Computed values

| Crystal | Space group | System | Functional | Remark | Result | observed |
|---|---|---|---|---|---|---|
| CdIn2Te4 | C2 | - | r²SCAN | - | lattice parameter a 9.006 angstrom; b lattice parameter 12.56 angstrom; lattice parameter c 6.368 angstrom; density ρ 5.557 g/cc; mean nearest-neighbor separation 2.822 angstrom | CdIn2Te4 (defect chalcopyrite, I-4): density = 5.9 g/cm³ |
| NiZn2O3 | Cm, #8 | - | SevenNet-l3i5 (machine-learned potential) | not the ground state | atomic volume 12.4 A^3/atom | - |
| Pb2HfSnO6 | Pmm2, #25 | -2% (010) biaxial strain | GGA-PBE | - | energy relative to the unstrained structure 9.293 meV per atom; average of the two in-plane principal stresses (tension taken as positive) -5.115 GPa | - |
| ordered Hf0.2Ti0.8Se2 | P-3m1, #164 | - | PBE+D3(BJ) | - | atomic volume 21.2 A^3/atom | - |
| Mg2CdCl6 | C2/m, #12 | - | PET-OMAD-S+D3(BJ) (machine-learned potential) | - | bulk modulus K 25 GPa | - |
| TaV3Si3Ge | Pmm2 | - | GGA-PBEsol | - | atomic volume 13.8 A^3/atom | - |
| ordered Ge0.25Si0.75O2 | P2/m, #10 | -2.4% axial strain along [100] at fixed cross-section | PET-OMat-S (machine-learned potential) | - | energy relative to the unstrained structure 5.702 meV per atom; uniaxial stress (+ tensile, − compressive) -9.237 GPa | - |
| FeS | P-62c | - | rev-vdW-DF2 | - | density ρ 5.758 g/cc; mean nearest-neighbor separation 2.222 angstrom; lattice parameter a 5.787 angstrom; lattice parameter c 10.49 angstrom; smallest separation between any iron atom and another atom 2.196 angstrom | FeS (troilite, P-62c): density = 4.84 g/cm³ (X-ray density) |
| CdCTe2 | R3m, #160 | - | PET-OMAD-S (machine-learned potential) | doubtful: it includes the strain energy of another functional's geometry | heat of formation 0.79 eV per atom | - |
| Cr3FeO6 | R3, #146 | - | rigid-ion Morse (force field) | - | second-order elastic constant C44 126.2 GPa; isotropic Poisson ratio (VRH) 0.290; longitudinal wave speed cL in a polycrystal 8.606 km/s; transverse elastic wave velocity in the polycrystal 4.678 km/s; Debye characteristic temperature from elastic data 727.4 K | - |
| KH | Fm-3m | - | rev-vdW-DF2 | - | atomic volume 22.3 A^3/atom | volume = 23.15 Å³/atom (diffraction) |
| LiNbO2S | Cc, #9 | - | GGA-PBE | - | heat of formation -1.92 eV per atom | - |
| AlBN2 | P3m1 | -1.2% uniaxial strain along [0001] | GGA-PBE | - | lowest zone-center optical phonon frequency (negative if imaginary) 307.3 cm^-1 | - |
| BiSb3S6 | - | isolated sheet | HSE06@PBE | - | calculated band gap 1.47 eV | - |
| Fe2PtPdNi8 | Pm, #6 | - | EAM (force field) | without LO-TO splitting | top zone-centre optical mode 298 cm^-1 | - |
| 2H-WSSe | - | - | optB88-vdW | - | atomic volume 19.9 A^3/atom | - |